Calculated properties

Crystal & Symmetry & System & Method & Remark & Result & measured \\
\hline
Cu2 O2 Se2 Sr2 Zn1 & I4/mmm, tetragonal & - & r²SCAN & - & min. optical phonon freq. at Γ (imag. as negative) 38.35 cm-1 & - \\
S3 Se1 W2 & Pm, monoclinic & - & PET-MAD-S 1.6+D3(BJ) (machine-learned potential) & - & volume per atom 18.5 Å³ per atom & - \\
In2 S1 Se2 & I4₁md, tetragonal & - & PBEsol+D3 & - & computed Eg 1.36 eV & - \\
O6 Ru1 Sr1 Te1 & P312, trigonal & -1.6% uniaxial deformation along [0001] & HSEsol & - & magnetic moment per atom 0.22 μ_B/atom & - \\
Pb1 S4 Sn2 Zn1 & Cm, monoclinic & biaxially strained by -1.5% in the (100) plane & PBEsol & - & computed smallest valence-to-conduction band gap at the same k-point 0.894 eV & - \\
Al2 In3 P4 Sb1 & Imm2, orthorhombic & +0.8% uniaxial deformation along [100] & r²SCAN & without LO-TO splitting & maximum zone-center phonon frequency (no LO-TO splitting) 407 cm-1 & - \\
Bi1 S1 Sb3 Te5 & Pm, monoclinic & - & rVV10 & - & volume per atom 33.2 Å³ per atom & - \\
Pd2 Ta1 & Cmcm, orthorhombic & - & HISS & doubtful & near-Fermi-level density of states (DOS, window half-width ≈ 0.4 eV) 0.298 states/eV per atom & - \\
NaAsSe2 & R-3m & - & PET-OMat-S (machine-learned potential) & - & volume per atom 23.7 Å³ per atom & NaAsSe2 (Pc): volume = 25.47 Å³/atom (100 K, diffraction) \\
Al1 P1 & P4₂/mnm, tetragonal & biaxially strained by +1% in the (100) plane & rSCAN & - & energy relative to the unstrained structure 1.832 meV per atom; mean in-plane stress (negative in compression) 1.381 GPa & - \\
BaPbI & R-3m & +2% uniaxial strain along [11-20] & rev-vdW-DF2 & - & energy relative to the unstrained structure 1.129 meV per atom; uniaxial normal stress (compression negative) 0.396 GPa & - \\
F6 Li2 Mo1 Na1 & R3̄, rhombohedral & -1.5% uniaxial deformation along [0001] & TASK & - & magnetic moment per atom 0.30 μ_B/atom & - \\
NbWMoC3 & Amm2 & - & r²SCAN & - & lattice constant a 2.839 angstrom; unit-cell edge length b 2.957 angstrom; lattice parameter c 15.38 angstrom; D_calc 10.51 g/cm3; mean nearest-neighbour distance 2.199 angstrom & - \\
Pd3Au & I4/mmm & at 2 GPa & r²SCAN+SOC & - & near-Fermi-level density of states (DOS, window half-width ≈ 0.2 eV) 1.433 states/eV per atom; average electron speed at the Fermi level 2.510 10⁵ m/s & - \\
Ba2FeO3 & Immm & - & r²SCAN+rVV10 & - & magnetic moment per atom 0.66 μ_B/atom & - \\
1T-PtS₂ & - & biaxially strained by +1.5% in the (101̄0) plane & rVV10 & - & volume per atom 19.5 Å³ per atom & unstrained PtS2 (P-3m1): volume = 18.26 Å³/atom (diffraction) \\